[r2SCAN50] B2PSb [R3m, #160], +3% biaxial strain parallel to (11-20): calculated minimum vertical band gap = 3.915 eV
[r²SCAN] SrZnC2O6 [R-3], -0.75% biaxial strain in the (10-10) plane: calculated minimum vertical band gap = 5.445 eV
[PBE0] Mg2KGaS4 [I-42m, #121]: calculated minimum vertical band gap = 4.509 eV
[HSE06] K2MgPbTe4 [I-42m, #121]: calculated minimum vertical band gap = 1.038 eV
[HSE06] Al4PAsSb2 [R3m, #160], [1-100]–[11-20] shear strain: +1.2%: calculated minimum vertical band gap = 1.165 eV, strain energy = 0.474 meV per atom, σ_shear = 0.499 GPa
[GW (G₀W₀@r2SCAN)] Cd3BeS3Te [R3m, #160]: calculated minimum vertical band gap = 2.258 eV
[mBEEF] ordered AlAs0.2Sb0.8 [R3m, #160], P = 0.5 GPa: calculated minimum vertical band gap = 0.948 eV
[PBEsol] LiNbPtCd [F-43m, #216], keeping the LiNbPtZn lattice: calculated minimum vertical band gap = 0.940 eV
[r²SCAN] Li2AgPS4 [I-42m, #121]: calculated minimum vertical band gap = 2.995 eV
[QSGW] alpha-PbO2-type germanium dioxide [Pbcn, #60]: calculated minimum vertical band gap = 5.643 eV; vs experiment: GeO2 (rutile, P42/mnm): band gap = 4.6 eV
[PBEsol0] orthorhombic tin selenide [Pnma, #62], ε_[100] = +1.6%, uniaxial: calculated minimum vertical band gap = 1.931 eV; vs experiment: unstrained SnSe (orthorhombic (GeS-type, Pnma)): smallest direct gap = 1.07 eV (single crystal, 20 K, photoreflectance)
[MS1] 1T-hafnium disulfide [P-3m1, #164], +1.5% [11-20] uniaxial strain, lateral dimensions fixed: calculated minimum vertical band gap = 2.111 eV
[r2SCAN+D3(BJ)] In3GaTe2Se2 [R3m, #160], [1-100]–[11-20] shear strain: +2.25%: calculated minimum vertical band gap = 0.322 eV
[r²SCAN] AgSnGaF6 [P312, #149], -3% (11-20) biaxial strain, out-of-plane dimension fixed: calculated minimum vertical band gap = 3.206 eV
[HISS] In4Al2AsSb5 [P3m1, #156], +1% biaxial strain parallel to (0001): calculated minimum vertical band gap = 0.546 eV, strain energy = 2.325 meV per atom, ⟨σ_∥⟩ (tension positive) = 1.168 GPa
[HSE06] ordered Sc0.5Al0.5N [R3m, #160], -3% biaxial strain parallel to (11-20): calculated minimum vertical band gap = 4.290 eV
[B3PW91] K3Nb2BiO9 [P-3m1, #164]: calculated minimum vertical band gap = 3.434 eV
[GW (G₀W₀@HSE06)] TaRhPb [F-43m], on the lattice of TaRhSn: calculated minimum vertical band gap = 2.213 eV
[r2SCANh+SOC] SrZrP2O8 [P-3m1, #164]: calculated minimum vertical band gap = 5.321 eV
[MVS] lanthanum sulfide [R-3c, #167]: calculated minimum vertical band gap = 3.353 eV; vs experiment: La2S3 (γ, Th3P4-defect structure, I-43d): optical gap = 2.8 eV
[GW (G₀W₀@r2SCAN)] CaTl2I4 [C2/m, #12], ε_[010] = -2.4%, uniaxial: calculated minimum vertical band gap = 4.340 eV
[HISS] AgPbCl3 [Pm]: calculated minimum vertical band gap = 4.813 eV
[HSE06] 10H-SiC [P3m1], at 8 GPa: calculated minimum vertical band gap = 4.167 eV; vs experiment: SiC (3C, F-43m) at ambient pressure: smallest direct gap = 6.0 eV (298 K)
[r2SCAN+D4] Li2MgZnH6 [R3, #146], P = 3 GPa: calculated minimum vertical band gap = 3.340 eV